DFT results

## Ba3HfSn2O9 [P4/mmm], at 3 GPa
DFT (PBEsol) results
calculated bandgap: 1.7 eV

## YPb₃ [Pm-3m]
MACE-MPA-0 (machine-learned potential) results
volume per atom: 29 Å^3/atom
observed: volume 28.05 Å³/atom (diffraction)

## Al₄PAs₂Sb [Pmm2], uniaxial [100] strain of +2.4%
PET-MAD-S 1.6 (machine-learned potential) results
volume per atom: 24 Å^3/atom

## CrZr₂N₃ [I4/mmm]
MACE-MPA-0 (machine-learned potential) results
volume per atom: 11 Å^3/atom

## HfTi₅N₆ [P-6m2], in the HfZr₅N₆ lattice
PW91 results
density of states within about 0.4 eV of the Fermi energy: 0.494 states/eV per atom

## ZrSiO₄ (zirconium silicate) [P321], in the GeSiO₄ lattice
DFT (PBE) results
calculated lowest direct band-gap energy E_dir: 4.775 eV

## Mn₂PCl [P3m1], spin polarization neglected
DFT (PBEsol) results
volume per atom: 13 Å^3/atom

## HfZrTiN₃ [Imm2], +0.75% equibiaxial strain in (001)
DFT (PBEsol) results
density of states within about 0.2 eV of the Fermi energy: 0.381 states/eV per atom
energy relative to the unstrained structure: 1.941 meV atom⁻¹
half-trace of the in-plane stress tensor (compression negative): 4.005 GPa

## ScAlO₃ (scandium aluminate) [R3c]
WC results
harmonic mean of the directional hole effective masses: 1.091 mₑ

## NaPO3 [R3m], on the lattice of AgPO3
rev-vdW-DF2 results
remark: doubtful
average Na-site bond length (3 nearest neighbors): 2.325 Å

## Tl3SbS3 [R3m], +6.75% shear strain between [0001] and [1-100]
GW (G₀W₀@PBEsol) results
remark: doubtful: the k-points may have missed a band edge, or a crossing of bands
calculated bandgap: 1.6 eV
observed: unstrained Tl3SbS3 (R3m): band gap 1.8 eV

## MoSeTe [P-6m2], -1% equibiaxial strain in (0001)
DFT-LDA results
lowest Γ-point phonon frequency excluding acoustic modes (imaginary reported as negative): 30.26 cm-1